B2 TaMo by PBE => average volume per atom 16.8 A^3/atom
NiSi3P4 (#121), ε_biax = +2% in the (001) plane by PBEsol => average volume per atom 17.6 A^3/atom; vs measured: unstrained NiSi3P4 (I-42m): volume 17.22 Å³/atom (diffraction)
WMo2Ru (#225) by PBE => average volume per atom 15.5 A^3/atom
half-Heusler HfPtGe by PBEsol => average volume per atom 18.9 A^3/atom
antifluorite Li2O, ε_biax = -1% in the (001) plane by LDA => average volume per atom 7.8 A^3/atom; vs measured: unstrained Li2O (Fm-3m): volume 8.19 Å³/atom (diffraction)
HfSiC2 (P-4m2) by PBEsol => average volume per atom 12.9 A^3/atom
NbMoCN (#156) by PBEsol => average volume per atom 10.5 A^3/atom
Ta (Im-3m), -1% biaxial strain in the (001) plane by spline MEAM (force field) => average volume per atom 18.2 A^3/atom; vs measured: unstrained Ta (Im-3m): volume 18.01 Å³/atom (diffraction)
wurtzite BeO, ε_biax = -1% in the (0001) plane by r2SCAN => average volume per atom 6.8 A^3/atom; vs measured: unstrained BeO (P63mc): volume 6.90 Å³/atom (diffraction)
wurtzite AlN (#186) by PET-OMat-S (machine-learned potential) => average volume per atom 10.6 A^3/atom; vs measured: volume 10.43 Å³/atom (diffraction)
InBN2 (P-4m2) by PBE+D3 => average volume per atom 10.0 A^3/atom
ordered Ge0.25Si0.75 (#156), uniaxial strain ε = -0.5% along [0001] by PBEsol => average volume per atom 20.5 A^3/atom
HgAl2S4 (#82) by PET-OMAD-S (machine-learned potential) => average volume per atom 22.1 A^3/atom; vs measured: volume 22.07 Å³/atom (diffraction)
α-Sn (#227), external pressure of 6 GPa by LDA => average volume per atom 30.9 A^3/atom; vs measured: Sn (Fd-3m) at ambient pressure: volume 34.19 Å³/atom (diffraction)
famatinite-type In0.25Ga0.75P by PBEsol => average volume per atom 21.3 A^3/atom
NbAl (#141) by LDA => average volume per atom 16.1 A^3/atom